First-principles data

According to DFT (LDA), Pb6S2SeTe3 (C2/m) (remark: doubtful: it includes the strain energy of another functional's geometry) has an energy of formation of -0.44 eV/atom.

According to DFT-HSE06, FePt$_{2}$Mn (Pmmm) (remark: not the ground state; doubtful: it relaxed to a cell whose proportions differ from the given one's by over 8%) has an energy of formation of -0.63 eV/atom.

At the PET-OMat-S (machine-learned potential) level, Ca$_{5}$Ga$_{2}$N$_{4}$ (Cmce) shows an energy of formation of -0.81 eV/atom.

At the DFT-PBEsol level, β-SrSi$_{2}$ shows an energy of formation of -0.43 eV/atom. As measured, it has a formation enthalpy of -120.9 kJ/mol (298 K, Knudsen effusion mass spectrometry and weight loss).